Simulation summary

Formula	Symmetry	Case	Functional	Remark	Result	measured
2H-gold	-	-1.6% biaxial strain in the (11-20) plane	PBE+D3	-	lowest optical phonon frequency at Γ (imaginary shown as negative) 26.84 cm^-1	-
Ni5Pd	P-3m1	-	DFT (PBEsol)	-	near-Fermi-level density of states (DOS, window half-width ≈ 0.4 eV) 1.631 states/eV per atom; near-E_F spin polarization -65.97 %; maximum spin magnetic moment on a single atom 0.754 μ_B	-
MnFePtNi	P4mm	+3% biaxial strain in the (100) plane	DFT (PBEsol)	-	near-Fermi-level density of states (DOS, window half-width ≈ 0.4 eV) 0.898 states/eV per atom; maximum spin magnetic moment on a single atom 3.188 μ_B	-
Pb3ZrTi2O9	P4mm	+3% uniaxial strain along [110]	DFT (PBE)	-	cell volume per atom 14 Å^3/atom	-
Ga2PAs	P3m1	+3% shear strain between [11-20] and [1-100]	PET-OMat-S+D3(BJ) (machine-learned potential)	without LO-TO splitting	highest-frequency Γ mode without LO–TO splitting 347 cm^-1	-
lithium tetraiodoaluminate	I4_1md	-	r2SCAN meta-GGA	doubtful: it includes the strain energy of another functional's geometry	E_form -1.0 eV atom⁻¹	-
WSi	Cmmm	on the lattice of TiSi	LAK	-	calculated band gap E_g 0.0 eV	-
Ge3Si3N8	Imm2	+2% biaxial strain in the (001) plane, other dimensions held	DFT (PBEsol)	-	energy difference ΔE with respect to the unstrained lattice 12.81 meV/atom; mean in-plane normal stress in the tension-positive convention 10.59 GPa	-
Ga7AlP8	P3m1	-	MACE-MPA-0 (machine-learned potential)	-	E_form -0.4 eV atom⁻¹	-
platinum dialuminide	I4/mmm	-	DFT-LDA	-	cell volume per atom 15 Å^3/atom	PtAl2 (Fm-3m): volume 17.20 Å³/atom (diffraction)
Mg2Zn5O7	Cm	-1.2% biaxial strain in the (001) plane	DFT (PBEsol)	-	CBM effective mass 0.21 m0	-
Na2InMnF8	Cmcm	-	PBE+U	-	maximum spin magnetic moment on a single atom 3.830 μ_B	-